First-principles data

Measurements on FLi (Fm-3m) find a volume of 8.17 Å³/atom (diffraction). At the r2SCAN meta-GGA level, FLi (Fm-3m) shows a volume of 7.9 Å³ per atom.
At the GFN1-xTB (tight binding) level, ordered WS1.5Se0.5 (C2/m) shows a calculated widest gap near the Fermi level of 1.643 eV and a calculated gap between filled and empty levels of 1.643 eV.
At the r2SCAN meta-GGA level, a two-dimensional crystal of LaTe3 shows a density of states within about 0.4 eV of the Fermi level of 0.655 states/eV per atom.
According to PET-OMAD-S (machine-learned potential), C5GePbSi4Sn (Cm) has an elastic Debye temperature of 511.3 K.
According to MACE-MPA-0 (machine-learned potential), S4SeSn3Te (P3m1) (remark: doubtful: it includes the strain energy of another functional's geometry) has a formation energy of -0.29 eV per atom.
According to PET-MAD-S 1.6 (machine-learned potential), Ag3Br4Li (C2/m) has a lowest optical phonon at the zone centre (negative if imaginary) of 34.43 cm⁻¹.
At the DFT (PBE) level, an As dopant on a Se site in a sheet of SeSnTe (25% As) shows a density of states within about 0.4 eV of the Fermi level of 0.427 states/eV per atom.
Measurements on F2Sr (fluorite, Fm-3m) find a surface energy of 0.26 J/m² (controlled cleavage). According to DFT (PBEsol), the cubic F2Sr (311) surface (Fm-3m) (13.9 Å film) (remark: doubtful: the cell's symmetry or starting geometry may have kept it from a lower structure) has a surface energy of 0.92 J/m².
According to DFT (PBE), GaAlNAs (R3m) has a density of states within about 0.2 eV of the Fermi level of 0.153 states/eV per atom and a mean Fermi velocity of 4.756 10⁵ m/s.
According to SevenNet-l3i5 (machine-learned potential), a two-dimensional crystal of C (Fmmm) (4 layers) (remark: doubtful: it includes the strain energy of another functional's geometry) has a cleavage energy of -0.11 J/m².
When ClHfN (R-3m) is measured, the band gap is 3.5 eV (β, indirect, approximate). At the DFT (PBEsol) level, beta-ClHfN shows a calculated band gap of 2.18 eV.
At the SCAN level, a N dopant on an O site (site 3 of 6) in HfO5W (Pmm2) (5% N) shows a net spin moment of the cell of 1 μB and a largest spin moment on one atom of 0.162 μB.
According to DFT (PBEsol), a neutral O vacancy (next to 2 Ge and 1 Sn) in ordered Sn0.5Ge0.5O2 (Pmn2_1) (24-atom cell, from the pure elements) has a formation energy of 4.30 eV.
Experimentally, bulk Bi2Te1.5S1.5 (alloy, R-3m) has a band gap of 0.2 eV (ARPES at 10-80 K). At the HSE06 hybrid DFT level, a sheet of Bi4S3Te3 (C2/m) (1 layer) shows a calculated smallest direct gap of 1.253 eV.
According to DFT (PBE), As2P2TlY3Zn (Cmm2) has a volume of 31.4 Å³ per atom.
At the MACE-MPA-0 (machine-learned potential) level, TaNbP2O10 (P4mm) shows a volume of 12.5 Å³ per atom.
At the rev-vdW-DF2 level, the ordered AlP0.5As0.5 (11-20) surface (R3m) (11.8 Å film) shows an electron affinity of 4.57 eV.
According to DFT (PBE), Pd4Se (P-421c) has a volume of 16.4 Å³ per atom.
According to DFT (PBE), the (110) surface of WMoGe2Si2 (C2/m) (6.1 Å film) has a surface energy of 1.83 J/m².
At the r2SCAN meta-GGA level, a neutral Al-on-Ni antisite in AlCuNi (P3m1) (27-atom cell, from the pure elements) (remark: doubtful: it includes the strain energy of another functional's geometry) shows a formation energy of -0.70 eV.
According to r2SCAN+rVV10, a neutral Cl vacancy (site 1 of 2) in Na4Cl3Br (Immm) (under -0.75% of biaxial strain in the (100) plane, 32-atom cell, from the pure elements) (remark: doubtful: it includes the strain energy of another functional's geometry) has a formation energy of 5.06 eV.
According to DFT (PBEsol), the GaInO3 (0001) surface (R-3) (4.7 Å film) has an ionization energy of 5.34 eV.
At the SevenNet-0 (machine-learned potential) level, the Fe3Mn2 (100) surface (C2/m) (6.9 Å film) shows a surface energy of 2.02 J/m².
At the GFN1-xTB (tight binding) level, AlGa3In2N6 (Pm) shows a volume of 14.2 Å³ per atom.
Experimentally, Bi2Te3 (R-3m) has an electron affinity of 5.2 eV. At the DFT-LDA level, a sheet of Bi2Te3 (R-3m) (2 layers) shows an electron affinity of 4.64 eV.
According to DFT (PBEsol), a Zr dopant on a Hf site in HfN3Ti2 (I4/mmm) (1 in 5) has a lattice constant a of 3.064 Å, a lattice constant c of 12.98 Å, a mean distance from the doped site to its 6 nearest neighbours of 2.194 Å and a change in volume per atom of 0.332 %.
At the HSE03 level, a (110) film of TiO2 (about 10 Å thick, with Se for the outermost O) shows a magnetic moment of 0.04 μB per atom.
Measurements on Hf0.5Ti0.5O2 (Pbcn) find a density of 7.21 g/cm³. At the DFT (PBE) level, ordered Hf0.5Ti0.5O2 (I4_1/amd) shows a lattice constant a of 6.797 Å, a lattice constant c of 6.405 Å, a density of 6.517 g/cm³, a mean distance to the nearest neighbour of 1.860 Å and a shortest distance between two atoms of 1.810 Å.
At the GFN1-xTB (tight binding) level, N substituting for C (site 1 of 4) in GeSi4C4Sn (Cm) (1 in 12) shows a density of states within about 0.4 eV of the Fermi level of 0.151 states/eV per atom.
In experiments on NiP4Si3 (I-42m), a = 5.155, c = 10.345 Å (tetragonal famatinite type, 300 K, powder XRD). At the DFT-LDA level, NiP4Si3 (I-42m) shows a lattice constant a of 5.145 Å and a lattice constant c of 10.29 Å.
According to MACE-MPA-0 (machine-learned potential), YScB4 (Pmmm) has an energy of mixing from YB2 and ScB2 in the P6/mmm structure of 36.38 meV/atom.
At the HSE06@PBE level, the Al5NP4 (100) surface (Imm2) (3.7 Å film) shows a calculated smallest direct gap of 3.290 eV.